revTPSS predicts that cubic TiPbO3 in Pm-3m has an incompressibility of 191 GPa. As measured, TiPbO3 (P4mm) has a bulk modulus of 81.56 GPa.

MACE-MPA-0 (machine-learned potential) predicts that rhombohedral AlGaSbAs in R3m has an incompressibility of 56 GPa.

PBEsol predicts that orthorhombic Al3PAsSb in Imm2 has an incompressibility of 69 GPa.

MACE-MPA-0 (machine-learned potential) predicts that cubic ZnMgAl4S8 in F-43m has an incompressibility of 91 GPa.

PET-OMat-S (machine-learned potential) predicts that rhombohedral ZnCdC2S6 in R-3 has an incompressibility of 51 GPa.

CHGNet 0.3.0 (machine-learned potential) predicts that face-centered cubic Co has an incompressibility of 121 GPa. When Co (Fm-3m) is measured, the bulk modulus is 187 GPa (fcc).

PET-OMat-S (machine-learned potential) predicts that orthorhombic CoFeB2 in Pmn21 has an incompressibility of 276 GPa.

PBEsol predicts that trigonal SnGeSSe in P3m1 has an incompressibility of 29 GPa.

PBEsol predicts that tetragonal Ga2InAsSb2 in I-4m2 has an incompressibility of 52 GPa.

MACE-MPA-0 (machine-learned potential) gives rhombohedral GaIn4N5 in R-3m an incompressibility of 177 GPa.

PET-OMAD-S (machine-learned potential) gives gray tin (Sn) an incompressibility of 42 GPa. Measurements on Sn (Fd-3m) find a bulk modulus of 43 GPa (diamond cubic (alpha)).

PBEsol gives cubic ErCu2Y in Fm-3m (lattice parameters set to YCu2In values) an incompressibility of 120 GPa.